Within DFT (PBEsol), SnCSi6 [Pmm2] is found to have a density of states within about 0.4 eV of the Fermi level of 0.155 states/eV per atom, a highest zone-centre vibration of the computed cell of 647.1 cm⁻¹ and an energy of mixing from SnSi3 and CSi3 in the Pmmn structure of 120.6 meV/atom.
When La2O2Te (I4/mmm) is measured, a = 4.123, c = 13.096 Å (X-ray diffraction). lanthanum oxytelluride [I4/mmm] was studied in DFT (r2SCAN), where its lattice constant a equals 4.128 Å, its lattice constant c equals 13.15 Å, its density equals 6.486 g/cm³ and its mean distance to the nearest neighbour equals 2.626 Å.
TaCo2As2 [P-3m1] was studied in hybrid DFT (HSE06), where its energy of formation equals -0.05 eV per atom.
scheelite lutetium niobate (biaxially strained by +1% in the (001) plane) was studied in DFT (r2SCAN), where its theoretical smallest direct gap equals 4.281 eV.
Within HISS+SOC, ZnVZr2 [P4/mmm] is found to have a density of states within about 0.2 eV of the Fermi level of 0.549 states/eV per atom and a mean Fermi velocity of 3.204 10⁵ m/s.
LaCaS2 [P4/mmm] was studied in DFT (r2SCAN), where its density of states within about 0.2 eV of the Fermi level equals 0.305 states/eV per atom, its mean Fermi velocity equals 7.357 10⁵ m/s, its shear modulus (Hill average) equals 43.30 GPa, its Young's modulus (Hill average) equals 108.5 GPa, its elastic constant C11 equals 126.2 GPa and its elastic constant C12 equals 71.22 GPa.
Within DFT (PBEsol), YRb2CsI6 [R3] is found to have a volume of 51.9 Å³ per atom.
Within DFT (PBEsol), In3Ni2IrMg3 [P-62m] is found to have a bulk modulus of 94 GPa.